Calculated properties

anatase TiO2 by GGA-PBEsol => calculated band gap E_g 2.08 eV; vs experiment: band gap 3.18 eV (anatase)
(100) rutile-type SiO2 surface, 8.5 Å thick layer by r2SCAN+D3(BJ) => calculated band gap E_g 5.34 eV; vs experiment: bulk SiO2 (P42/mnm): optical gap 8.75 eV (single crystal, 290 K, optical absorption threshold)
GaP by PBE0@PBE => calculated band gap E_g 2.96 eV; vs experiment: band gap 2.25 eV (zincblende, 300 K)
(110) CsCl-type KI surface, 12.3 Å thick layer by PBEsol+D3 => calculated band gap E_g 2.91 eV; vs experiment: bulk KI (rock salt, Fm-3m): band gap 6.34 eV (mostly low-temperature values)
Sc4AlInN6 (space group Cmmm), (010) surface, 20.2 Å film by HSE06 => calculated band gap E_g 1.51 eV
(100) tetragonal Mn2Sb surface (space group P4/nmm), 9.7 Å thick layer by RPBE (remark: not the ground state) => calculated band gap E_g 0.00 eV
Hf2SeSTe2, freestanding sheet by AM05 => calculated band gap E_g 0.00 eV
monoclinic Ge2SeS3 (space group Cm) by B3LYP => calculated band gap E_g 2.78 eV
RbTiPBr2 (space group P-6m2), (11-20) surface, 8.4 Å film by r²SCAN => calculated band gap E_g 0.29 eV
GaN, slab cut parallel to the (110) plane, thickness ~10 Å, Sc replacing the outermost Ga atoms by GGA-PBEsol => calculated band gap E_g 1.19 eV
In2Si2O7 (space group C2/m), (110) surface, 15.7 Å film by HSE06@PBE => calculated band gap E_g 3.90 eV
Sn3Ge6Se4S2Te3 (space group Cm) by LDA => calculated band gap E_g 0.44 eV
rhombohedral Sb2Se2Te (space group R-3m) by PBE0@PBE => calculated band gap E_g 0.85 eV
(100) monoclinic AuAl surface (space group P21/m), 12.8 Å thick layer by PBE+D3(BJ) => calculated band gap E_g 0.00 eV; vs experiment: bulk AuAl (monoclinic B31, P21/m): band gap 0 eV (metallic, no gap)
triclinic ScTaO4 (space group P-1) by HSE06 => calculated band gap E_g 5.06 eV
monoclinic Al5In3P3As2Sb3 (space group Pm) by LDA => calculated band gap E_g 0.00 eV